HfNbZnC in P-3m1 by HSE06 hybrid DFT (remark: without LO-TO splitting) -> top optical phonon 661 cm-1
Fr$_{2}$CsBiH$_{2}$F$_{4}$ in I4/mmm by r2SCAN meta-GGA (remark: without LO-TO splitting) -> top optical phonon 1269 cm-1
Al3P2As in Imm2, +1.6% biaxial strain in the (001) plane, other dimensions held by HSE06 hybrid DFT -> computed smallest direct gap 2.361 eV
Mg3Pd3In in R-3m by HSE06 hybrid DFT (remark: doubtful: it includes the strain energy of another functional's geometry) -> energy of formation -0.75 eV/atom
YCuOTe in P4/nmm by HSE06 hybrid DFT -> energy of formation -2.03 eV/atom
YGa$_{3}$N$_{4}$ in R3m by r²SCAN+D3(BJ)-ATM -> volume 12.8 Å³/atom
ZrW$_{2}$Mo$_{2}$C$_{5}$ in P3m1 by MACE-MPA-0 (machine-learned potential) -> lowest optical phonon at the zone centre (negative if imaginary) 64.90 cm⁻¹
GaAlAs2 in P21/m by r2SCAN meta-GGA -> energy of formation -0.32 eV/atom
KLi$_{2}$Sb in Amm2 by GGA-PBEsol (remark: doubtful: the cell's symmetry or starting geometry may have kept it from a lower structure) -> computed band gap 0.66 eV
Ta$_{4}$W$_{2}$Mo$_{3}$ in P-3m1 by rev-vdW-DF2 (remark: doubtful: it includes the strain energy of another functional's geometry) -> energy of formation -0.15 eV/atom
LaYCu$_{2}$Ga$_{2}$ in P-3m1 by GGA-PBEsol -> resistivity times mean free path, ρλ (in the basal plane) 17.16 10⁻¹⁶ Ω m², resistivity times mean free path, ρλ (along c) 15.09 10⁻¹⁶ Ω m², Poisson's ratio (Hill average) 0.313, longitudinal speed of sound in a polycrystal 4.330 km/s, transverse speed of sound in a polycrystal 2.258 km/s, elastic Debye temperature 277.0 K
BaAg$_{2}$Te$_{2}$ in P-3m1 by HSE06 hybrid DFT -> density 6.396 g/cm³, mean distance to the nearest neighbour 3.006 Å, lattice constant a 4.802 Å, lattice constant c 7.906 Å, mean distance from the Ba site to its 6 nearest neighbours 3.463 Å
ordered WGe$_{0.5}$Si$_{1.5}$ in P4/nmm by PET-OMAD-S (machine-learned potential) -> volume 13.8 Å³/atom
GaO (gallium monoxide) in Imm2 by GGA-PBEsol -> lowest optical phonon at the zone centre (negative if imaginary) 138.6 cm⁻¹, mean electronic relative permittivity 4.570, long-wavelength refractive index (mean over directions) 2.138
In$_{2}$GaP$_{2}$Sb in I-4m2 by LAK -> hole mass (harmonic mean over directions) 0.156 m_e
Ge6SSeTe4 in P3m1 by rVV10 -> lowest optical phonon at the zone centre (negative if imaginary) 28.20 cm⁻¹
Ca$_{2}$PtO$_{4}$ in Pbam by MACE-MPA-0 (machine-learned potential) -> volume 12.9 Å³/atom
TiVRhGa in F-43m by HISS -> largest spin moment on one atom 2.594 μB
Mg2SnSe4 in I-42m by MS-PBEl -> volume 30.2 Å³/atom
Ruddlesden-Popper Sr$_{3}$Fe$_{2}$O$_{6}$, applied [001]–[110] shear of +1.5% by HISS (remark: not the ground state) -> largest spin moment on one atom 4.069 μB
InSn in P-1 by r2SCAN meta-GGA -> density of states within about 0.2 eV of the Fermi level 0.466 states/eV per atom, mean Fermi velocity 13.33 10⁵ m/s, Drude plasma energy (mean over directions) 10.25 eV, resistivity times mean free path, ρλ (mean over directions) 7.127 10⁻¹⁶ Ω m²
NOF in P212121, at 1.5 GPa by r²SCAN+D3(BJ) (remark: doubtful: it relaxed to a cell whose proportions differ from the given one's by over 8%) -> volume 12.1 Å³/atom
α-Sn in Fd-3m, -3% uniaxial strain along [110], other dimensions held by WC -> density of states within about 0.2 eV of the Fermi level 0.075 states/eV per atom
Li3NbO4 in I-42m by optB86b-vdW -> volume 11.4 Å³/atom; vs observed: Li3NbO4 (C2/m): volume = 9.48 Å³/atom (300 K, diffraction)
Sr$_{2}$AlNbO$_{6}$ (strontium aluminum niobate) in Fm-3m, -0.5% equibiaxial strain in (110) by DD-r²SCANH -> computed smallest direct gap 5.474 eV
Ir3S8 in R-3 by GGA-PBEsol -> energy of formation -0.44 eV/atom
Zr2MoAu in Fm-3m by GGA-PBEsol -> energy of formation -0.28 eV/atom
AlBN$_{2}$ in R3m, +3% equibiaxial strain in (0001) by SOGGA11 -> energy relative to the unstrained cell 24.73 meV/atom, mean in-plane stress, positive in tension 15.74 GPa
MgAl2Te4 in R-3m by PBEsol+D3 -> energy of formation -0.49 eV/atom
SrLa2O4 in Cmcm by PET-OMAD-S+D3(BJ) (machine-learned potential) -> volume 16.5 Å³/atom
HfRu$_{2}$Cd in P4/mmm by DFT-LDA -> net moment 0.00 μB/atom
OsPt$_{2}$ in P-3m1 by GGA-PBEsol -> volume 14.6 Å³/atom